At the HSE06+D3(BJ) level, C$_7$H$_5$NO$_5$ (space group P-1, No. 2) shows a computed band gap E$_g$ of 3.51 eV.
According to HSE06+D3(BJ), CdPI (space group Cmcm) has a computed band gap E$_g$ of 0.00 eV.
According to HSE06, Ba2CoLiN (space group P4/mmm) (on the lattice of Ba2CoAgN) has a degree of spin polarisation around E$_F$ of -15.76 % and a largest local magnetic moment (spin contribution) of 0.481 Bohr magnetons.
According to PBEsol, In$_3$Al$_2$Sb$_2$As$_3$ (space group Imm2, No. 44) ((010)-plane biaxial strain: +2%) has a strain-induced change in total energy of 7.231 meV per atom and an average in-plane stress (σ$_{xx}$ + σ$_{yy}$)/2 (tensile > 0) of 2.016 GPa.
At the r²SCAN+rVV10 level, NbMoTe4 (space group P-3m1) (+2% biaxial strain in the (0001) plane) shows a mean density of states in a window of roughly ±0.4 eV centred on E$_F$ of 0.430 states/eV per atom and an average in-plane stress (σ$_{xx}$ + σ$_{yy}$)/2 (tensile > 0) of 2.600 GPa.
At the r²SCAN level, CoCu$_3$Al$_3$ (space group R3m, No. 160) shows an atomic volume of 12.7 Å^3/atom.
According to r²SCAN, Ba$_5$Hf$_4$O$_{13}$ (space group I4/mmm, No. 139) has an atomic volume of 15.1 Å^3/atom.
Experimentally, Ni3Sn (P63/mmc) has a volume of 12.89 Å³/atom (diffraction). According to SevenNet-0 (machine-learned potential), Ni3Sn (space group P63/mmc) has an atomic volume of 12.9 Å^3/atom.